Calculated properties

NiWMo2 [Cmm2, No. 35], under uniaxial strain of +1.6% in the [100] direction, other dimensions fixed by EAM (force field) (remark: doubtful: it relaxed to a cell whose proportions differ from the given one's by over 8%) => elastic strain energy 4.742 meV atom⁻¹, longitudinal stress in uniaxial tension (+) or compression (−) 6.279 GPa
CaB2PtO6 [R-3, No. 148], ε_biax = +0.5% in the (10-10) plane by SCAN => computed band gap E_g 2.80 eV
HfTi3Se6S2, two-dimensional (2D) nanosheet, lattice parameters set to HfSn3Se6S2 values by LDA => valence band maximum below the vacuum level 5.92 eV
PbRu3O8 [Cmmm, No. 65] by PBE => enthalpy of formation -0.95 eV per atom
Ta2NbWCo12 [I4/mmm], -0.8% biaxial strain in the (001) plane by PBEsol => density of states N(E) averaged over approximately E_F ± 0.4 eV 0.965 states/eV per atom, elastic strain energy 2.235 meV atom⁻¹, mean in-plane stress (negative in compression) -3.704 GPa
SnO2 [P3121, No. 152] by LDA (remark: doubtful: the cell may not be fully relaxed) => volume 14.5 Å³/atom [observed: SnO2 (P42/mnm): volume = 11.91 Å³/atom (diffraction)]
In3PAs2 [Imm2, No. 44] by SevenNet-0 (machine-learned potential) => enthalpy of formation -0.22 eV per atom
zinc-blende TaC by LDA => density of states N(E) averaged over approximately E_F ± 0.2 eV 0.368 states/eV per atom, mean carrier speed at the Fermi energy 6.844 10⁵ m/s
SbGaSe2Te, sheet by HSE06 => computed band gap E_g 0.00 eV
Fe3Co3Mg2C2 [P4mm, No. 99] by PET-OMat-S (machine-learned potential) => elastic stiffness coefficient c44 77.64 GPa, Poisson's ratio from the Hill-averaged bulk and shear moduli 0.241, polycrystalline longitudinal elastic wave velocity v_l 6.659 km/s, aggregate shear-wave velocity V_S 3.887 km/s, Debye temperature Θ_D from the average sound velocity 578.9 K
HgZnSeTe [P3m1, No. 156], ε_biax = +3% in the (11-20) plane by r2SCAN => lowest optical-branch frequency at the BZ center (negative for an imaginary mode) 30.36 cm-1
Pd4Au3Ag2Cd3 [P-3m1, No. 164], lattice parameters set to Pd4Au3Ag2In3 values by MS2 => density of states N(E) averaged over approximately E_F ± 0.4 eV 0.337 states/eV per atom
ZrTiS4 [P4/nbm, No. 125], initial space group P4/nbm by PBE => a 6.297 Å, c-axis length 6.000 Å, crystal density 3.732 g/cm3, average nearest-neighbor distance 2.397 Å, minimum distance from Ti to any other atom 2.339 Å
rock-salt CdS [Fm-3m], +4.5% biaxial strain in the (001) plane by PBEsol => volume 20.9 Å³/atom [observed: unstrained CdS (F-43m): volume = 24.81 Å³/atom (diffraction)]
ZrCl4 [P2/c, No. 13], at 4 GPa by r2SCAN+D3(BJ) => longest Zr–X distance (X = first-shell neighbor) 2.632 Å, volume strain ε_V -14.92 %
Sr2TiNbO6 [P4/mmm, No. 123], ε_biax = -3% in the (001) plane by PET-OMat-S (machine-learned potential) => elastic strain energy 29.15 meV atom⁻¹, mean in-plane stress (negative in compression) -12.84 GPa